Simulation summary

At the r2SCAN meta-GGA level, Mg2Ta2Mo3Si2N10 (C2/m) (remark: the magnetic order is undecided) shows a maximum local magnetic moment of 1.25 μB, a volume magnetization μ_0M of 0.12 T, an abs(P(E_F)) of 78 % and a ferromagnetic stabilization energy relative to the lowest competing magnetic order of 0.0 meV per magnetic atom.
At the r2SCAN meta-GGA level, tetragonal Ta4Ni2Rh7Pt7 (P4/mmm) (remark: the magnetic order is undecided) shows a maximum local magnetic moment of 0.40 μB, a volume magnetization μ_0M of 0.06 T, an abs(P(E_F)) of 1 % and a ferromagnetic stabilization energy relative to the lowest competing magnetic order of 0.0 meV per magnetic atom.
At the r2SCAN meta-GGA level, Bi6RuO12 (P-1) shows a maximum local magnetic moment of 1.06 μB, a volume magnetization μ_0M of 0.00 T, an abs(P(E_F)) of 0.00 % and a ferromagnetic stabilization energy relative to the lowest competing magnetic order of -5 meV per magnetic atom.
At the r²SCAN+U level, monoclinic Mg11Mo12O48 (C2/m) shows a maximum local magnetic moment of 0.52 μB, a volume magnetization μ_0M of 0.00 T and a ferromagnetic stabilization energy relative to the lowest competing magnetic order of -1.3 meV per magnetic atom.
According to r2SCAN meta-GGA, tetragonal Hf12Co15Al32 (P4/mmm) has a maximum local magnetic moment of 0.65 μB, a volume magnetization μ_0M of 0.08 T and an abs(P(E_F)) of 33 %.
According to r2SCAN meta-GGA, rhombohedral NiPt (R-3m) has a maximum local magnetic moment of 0.96 μB, a volume magnetization μ_0M of 0.48 T, an abs(P(E_F)) of 66 % and a ferromagnetic stabilization energy relative to the lowest competing magnetic order of 7 meV per magnetic atom. As measured, Ni0.5Pt0.5 (alloy, Fm-3m) has an ordered moment of 0.28 μB (for Ni, magnetic diffuse neutron scattering) and a saturation moment per atom of 0.22 μB (average moment per atom).
According to r²SCAN+rVV10, triclinic Zn2FeRu(P2O7)2 (P-1) (remark: the magnetic order is undecided) has a maximum local magnetic moment of 3.45 μB, a volume magnetization μ_0M of 0.19 T and a ferromagnetic stabilization energy relative to the lowest competing magnetic order of 0.0 meV per magnetic atom.
According to r²SCAN+U, rhombohedral Ba2NiNbO6 (R-3m) (remark: the magnetic order is undecided) has a maximum local magnetic moment of 1.65 μB, a volume magnetization μ_0M of 0.09 T, an abs(P(E_F)) of 100 % and a ferromagnetic stabilization energy relative to the lowest competing magnetic order of 1 meV per magnetic atom.
According to r2SCAN meta-GGA, orthorhombic TaNiGa (Cmcm) has a maximum local magnetic moment of 0.45 μB, a volume magnetization μ_0M of 0.24 T, an abs(P(E_F)) of 30 % and a ferromagnetic stabilization energy relative to the lowest competing magnetic order of 5 meV per magnetic atom.
According to r2SCAN meta-GGA, rhombohedral MnPt4 (R-3m) has a maximum local magnetic moment of 4.13 μB, a volume magnetization μ_0M of 0.00 T, an abs(P(E_F)) of 0.00 % and a ferromagnetic stabilization energy relative to the lowest competing magnetic order of -8 meV per magnetic atom.
At the r²SCAN+U level, rhombohedral BiFe(BO3)2 (R-3) shows a maximum local magnetic moment of 4.07 μB, a volume magnetization μ_0M of 0.00 T and a ferromagnetic stabilization energy relative to the lowest competing magnetic order of -9 meV per magnetic atom.
According to r2SCAN meta-GGA, rhombohedral Fe2Co2NiAl5 (R3m) (remark: the magnetic order is undecided) has a maximum local magnetic moment of 2.60 μB, a volume magnetization μ_0M of 0.00 T, an abs(P(E_F)) of 0.00 % and a ferromagnetic stabilization energy relative to the lowest competing magnetic order of -3 meV per magnetic atom.
At the r²SCAN+U+rVV10 level, triclinic Na2Co5O10 (P-1) shows a maximum local magnetic moment of 1.04 μB, a volume magnetization μ_0M of 0.00 T and a ferromagnetic stabilization energy relative to the lowest competing magnetic order of -17.5 meV per magnetic atom.
According to r2SCAN meta-GGA, triclinic MnGa3Nb11MoO36 (P1) (remark: the magnetic order is undecided) has a maximum local magnetic moment of 4.07 μB, a volume magnetization μ_0M of 0.09 T and a ferromagnetic stabilization energy relative to the lowest competing magnetic order of 0.0 meV per magnetic atom.
According to r2SCAN meta-GGA, monoclinic Nb17V16Ge15 (Cm) has a maximum local magnetic moment of 0.70 μB, a volume magnetization μ_0M of 0.00 T and an abs(P(E_F)) of 6 %.
According to r²SCANh, NiTeO3 (P63) has a maximum local magnetic moment of 1.69 μB, a volume magnetization μ_0M of 0.00 T and a ferromagnetic stabilization energy relative to the lowest competing magnetic order of -2 meV per magnetic atom. Experiment gives NiTeO3 (Pnma) an ordered moment of 1.88 μB (for Ni, along b, 2.5 K, neutron powder diffraction).